Simulation summary

LaCu2In (Fm-3m); WC; volume 19.3 Å^3/atom [expt.: volume 20.14 Å³/atom (diffraction)]
In2O3 (No. 164); GGA-PBE; volume 13.0 Å^3/atom [expt.: In2O3 (R-3c): volume 12.61 Å³/atom (diffraction)]